DFT results

CuSrLiCl6 (space group P312, no. 149) was studied in DFT (r2SCAN), where its theoretical bandgap energy equals 0.73 eV. Within SCAN+rVV10, W2Mo2S7Se (space group P3m1) (-0.75% biaxial strain in the (0001) plane) is found to have a theoretical bandgap energy of 0.97 eV. Within hybrid DFT (HSE06), ordered ZnS0.5Se0.5 (space group I-42d, no. 122) is found to have a theoretical bandgap energy of 2.75 eV. Ga4In2AuAgLa2 (space group C2, no. 5) (+1.6% (001) biaxial strain) was studied in DFT (PBEsol), where its theoretical bandgap energy equals 0.00 eV. half-Heusler SnPdHf (-2.4% (111) biaxial strain) was studied in GLLB-SC, where its theoretical bandgap energy equals 0.20 eV. Within hybrid DFT (HSE06), TaZrCrRu (space group P4mm) (on the lattice of TaNbCrRu) is found to have a theoretical bandgap energy of 0.00 eV. Within hybrid DFT (HSE06), CdScCsBr6 (space group P312, no. 149) is found to have a theoretical bandgap energy of 4.23 eV. Within DFT (PBEsol), Pb3SrS4 (space group Pm-3m, no. 221) is found to have a theoretical bandgap energy of 0.31 eV. Rb2H2SSe (space group Pm) was studied in revPBE0, where its theoretical bandgap energy equals 4.83 eV. MgHg3S3Te (space group Pmn21) (on the lattice of CdHg3S3Te) was studied in HSEsol, where its theoretical bandgap energy equals 1.09 eV. Within evGW0@r2SCAN, defect chalcopyrite cadmium aluminum selenide (at the lattice parameters of MgAl2Se4) is found to have a theoretical bandgap energy of 3.70 eV. When unstrained CdAl2Se4 (I-4) is measured, the band gap is 2.95 eV (single crystal, 295 K, transmittance and reflectance). Sr4OSe3 (space group R-3m, no. 166) was studied in MN15, where its theoretical bandgap energy equals 4.18 eV. Within hybrid DFT (HSE06), PtLiRbF6 (space group P312, no. 149) is found to have a theoretical bandgap energy of 5.14 eV. Within hybrid DFT (HSE06), V4NbTi (space group F-43m, no. 216) (at the lattice parameters of TiNbCr4) is found to have a theoretical bandgap energy of 0.00 eV. PdBaO3 (space group P6_322, no. 182) was studied in SG4, where its theoretical bandgap energy equals 1.60 eV. SrIn2O4 (space group Pnma) was studied in MGGAC, where its theoretical bandgap energy equals 2.97 eV. Experiment gives it an optical gap of 3.8 eV (from a Tauc plot, at an unstated temperature, by diffuse reflectance, on a powder). Within DFT-LDA, Al2CuCo3 (space group P4mm, no. 99) (+1.5% (001) biaxial strain) is found to have a theoretical bandgap energy of 0.00 eV. MoTaS3Se (space group P3m1, no. 156) was studied in HISS+SOC, where its theoretical bandgap energy equals 0.00 eV. Within hybrid DFT (HSE06), Ga3In3Sc2N8 (space group P3m1, no. 156) is found to have a theoretical bandgap energy of 1.62 eV. Within HISS+SOC, PbCd3STe3 (space group P3m1, no. 156) (at the lattice parameters of Cd3HgSTe3) is found to have a theoretical bandgap energy of 1.27 eV. Within hybrid DFT (HSE06), Ni2Co2AsP (space group Imma, no. 74) is found to have a theoretical bandgap energy of 0.00 eV. Within r2SCAN+D3(BJ)-ATM, MgScGa (space group P63/mmc) is found to have a theoretical bandgap energy of 0.00 eV. Within DFT-LDA, TiTa2 (space group I4/mmm, no. 139) is found to have a theoretical bandgap energy of 0.00 eV. WRu3AlGa (space group I4/mmm) was studied in DFT-LDA, where its theoretical bandgap energy equals 0.00 eV.